Computed values

The (110) surface of Fe5Co4 in I4/mmm (11.9 Å film) was studied in EAM (force field), where its surface energy equals 1.69 J/m2.
an Y<sub>2</sub>AuAg<sub>3</sub>(110) slab in P4mm (7.8 Å thick film) was studied in r2SCAN meta-GGA, where its work function equals 3.60 eV.
Within PET-OMat-S (machine-learned potential), La replacing Ba (14-fold site) in Ba<sub>5</sub>Au<sub>2</sub>Bi in Fmmm (sublattice concentration 1/20) is found to have a substitution energy of 0.34 eV.
Sr<sub>3</sub>Al<sub>2</sub>SnO<sub>9</sub> in P-3m1 was studied in r2SCAN meta-GGA, where its volume equals 11.8 Å³/atom.
Within BLYP+D3, an ordered CdS<sub>0.75</sub>Te<sub>0.25</sub>(11-20) slab in R3m (6.3 Å thick film) (remark: doubtful: it includes the strain energy of another functional's geometry) is found to have a surface energy of 0.61 J/m2.
Within r2SCAN meta-GGA, ordered ZrAuAl<sub>0.75</sub>Ga<sub>0.25</sub> in P-43m is found to have a theoretical band gap of 0.77 eV.
Within B3PW91, Hf substituting for W in WO3 in Pbcn (1 in 8) (remark: doubtful: the k-mesh, or the interpolation on it, may be too coarse) is found to have a theoretical widest gap near the Fermi level of 2.416 eV, a net spin moment of the cell of 0.500 μB and a largest spin moment on one atom of 0.075 μB. When undoped WO3 (P21/c) is measured, the band gap is 2.6 eV (bulk).
Within DFT (PBEsol), an Y<sub>2</sub>CoAl(110) slab in P4/mmm (9.6 Å thick film) is found to have a surface energy of 1.32 J/m2.
Within HSE12s, a two-dimensional crystal of ZrSnSe<sub>4</sub> in Cmc2<sub>1</sub> (3 ML) is found to have an electron affinity of 4.10 eV.
A neutral Pd vacancy (next to 3 Ag, 6 Pd and 5 Sc) in Sc<sub>3</sub>Pd<sub>4</sub>Ag in R-3m (cell size N<sub>atoms</sub> = 32) was studied in optB88-vdW, where its density of states within about 0.4 eV of the Fermi level equals 0.613 states/eV per atom.
A neutral Ca vacancy in CaRuCoSi<sub>2</sub> in I-4m2 (25-atom supercell, referenced to the pure elements) was studied in HSE06 hybrid DFT (remark: doubtful: it includes the strain energy of another functional's geometry), where its formation energy equals 3.88 eV.
Within HSE06 hybrid DFT, a Zr<sub>2</sub>Se(11-20) slab in P6<sub>3</sub>/mmc (6.9 Å thick film) (remark: doubtful: it includes the strain energy of another functional's geometry) is found to have a surface energy of 1.65 J/m2.
The (001) surface of TiMo6 in Fmmm (15.4 Å film) was studied in r2SCAN meta-GGA, where its work function equals 4.56 eV.
Within r2SCAN meta-GGA, Sc<sub>5</sub>MnCu<sub>4</sub> in P4/mmm (remark: doubtful) is found to have a bulk modulus of 85 GPa.
A (10-10) thin film of Sr<sub>6</sub>RhSb<sub>2</sub> (thickness ≈ 8 Å, indices referred to the ordered cell, Ba substituted for the outermost Sr) was studied in r2SCAN meta-GGA, where its work function equals 2.12 eV.
columbite titania was studied in PBEsol+SOC, where its theoretical widest gap near the Fermi level equals 2.637 eV and its theoretical gap between filled and empty levels equals 2.637 eV. As measured, TiO2 (Pbcn) has a band gap of 3.18 eV (powder, nanostructure, valence-loss EELS and UV-VIS diffuse reflectance).